Within PET-OMAD-S (machine-learned potential), rhombohedral PbSnSSe [R3m] is found to have a lowest optical phonon at the zone centre (negative if imaginary) of 39.72 cm⁻¹. As measured, MnPtSb (F-43m) has a = 6.201 Å and a density of 10.38 g/cm³ (C1b, slowly cooled from 850 C, ordered). Within PBEsol, C1b MnPtSb is found to have a lattice constant a of 6.143 Å, a density of 10.65 g/cm³ and a mean distance to the nearest neighbour of 2.660 Å. Ti2CN [P4/mmm] (+1.5% biaxial strain in the (100) plane, other dimensions held) was studied in LAK, where its density of states within about 0.2 eV of the Fermi level equals 0.310 states/eV per atom and its mean Fermi velocity equals 6.223 10⁵ m/s. Within r²SCAN+D3(BJ), hexagonal Ge2SiC [P-6m2] (at 1 GPa) (remark: without LO-TO splitting) is found to have a top optical phonon of 511 cm-1. TiSiC2 [P63mc] was studied in HSE06, where its calculated smallest direct gap equals 2.058 eV. Within Tersoff (force field), beta-silicon carbide is found to have an energy relative to the R3m structure of 0.00 meV/atom. Within GW (G0W0@PBEsol), tetragonal GeTi3O8 [P-4m2] (on the lattice of HfTi3O8) is found to have a calculated smallest direct gap of 3.798 eV. trigonal TiMoN2 (titanium molybdenum nitride) [P-3m1] was studied in PBE, where its density equals 7.205 g/cm³, its mean distance to the nearest neighbour equals 2.148 Å, its lattice constant a equals 2.865 Å, its lattice constant c equals 5.571 Å and its mean distance from the Ti site to its 6 nearest neighbours equals 2.133 Å. TaNbN2 [Amm2] was studied in PBEsol, where its density of states within about 0.4 eV of the Fermi level equals 0.094 states/eV per atom. rhombohedral AgInAsCl [R3m] was studied in MACE-MPA-0 (machine-learned potential), where its energy of formation equals -0.38 eV/atom. Within PBEsol, hexagonal Mg7Al intermetallic [P-6m2] is found to have a density of 1.898 g/cm³ and a mean distance to the nearest neighbour of 3.088 Å. Within PBEsol, VNbCN [P4/mmm] is found to have a lattice constant a of 3.007 Å, a lattice constant c of 4.323 Å, a density of 7.219 g/cm³, a mean distance to the nearest neighbour of 2.126 Å, a shortest distance from V to its first shell of neighbours of 2.126 Å and a longest distance from V to its first shell of neighbours of 2.161 Å. Within Stillinger-Weber (force field), Zn6S3SeTe2 [Pmm2] is found to have a shear modulus (Hill average) of 31.09 GPa, a Young's modulus (Hill average) of 83.44 GPa, a Poisson's ratio (Hill average) of 0.342, a longitudinal speed of sound in a polycrystal of 5.150 km/s, a transverse speed of sound in a polycrystal of 2.523 km/s and an elastic Debye temperature of 295.3 K. In the lab, PdZn (P4/mmm) shows a = 2.899, c = 3.346 Å (diffraction). Within PBEsol, L10 PdZn [P4/mmm] is found to have a lattice constant a of 2.866 Å, a lattice constant c of 3.344 Å, a density of 10.38 g/cm³, a mean distance to the nearest neighbour of 2.627 Å, a shortest distance from Pd to its first shell of neighbours of 2.627 Å and a longest distance from Pd to its first shell of neighbours of 2.866 Å. Within LDA, trigonal Mo4SeTe7 [P3m1] (+1% biaxial strain in the (0001) plane) (remark: doubtful: the gap is so narrow that the bands may be inverted) is found to have a hole mass (harmonic mean over directions) of 1.095 m_e. Within WC, orthorhombic Pd2GeSi [Pmc2_1] is found to have a density of states within about 0.2 eV of the Fermi level of 0.297 states/eV per atom.